Calculated properties

At the r2SCAN meta-GGA level, wurtzite-derived BeSiN2 shows an a-axis length of 4.971 angstrom, a b of 5.741 angstrom and a length of lattice vector c of 4.673 angstrom. Experimentally, it has a = 4.977, b = 5.747, c = 4.674 Å (diffraction, on the paper's own axes).

According to BEEF-vdW, with its ensemble's spread, AsI3 (No. 148) has a heat of formation of -0.2 eV per atom. Measurements on it find a formation enthalpy of -57 kJ/mol (298 K).

At the rev-vdW-DF2 level, beta-KBH4 shows an a-axis length of 4.656 angstrom and a length of lattice vector c of 6.523 angstrom. Measurements on it find a = 4.684, c = 6.571 Å (low-temperature tetragonal, below 197 K).

According to vdW-DF3-opt2, AgYbGe (No. 189) has an a-axis length of 7.073 angstrom and a length of lattice vector c of 4.232 angstrom. As measured, AgYbGe (P-62m) has a = 7.05, c = 4.14 Å (ZrNiAl type, 298 K).

According to G0W0@HSE06, Mg2Si (Fm-3m) (on the r2SCAN structure) has a calculated E_gap of 0.9 eV. Experimentally, it has a band gap of 0.79 eV.

According to r2SCANh, SrGeO3 (Pm-3m) has a heat of formation of -2.4 eV per atom.

At the DFT-LDA level, Yb3K6P5S20 (No. 15) shows a calculated E_gap of 0.0 eV.

According to r2SCAN meta-GGA, zinc blende GaP (No. 216) has an a-axis length of 5.450 angstrom. Experimentally, GaP (F-43m) has a = 5.45 Å (300 K).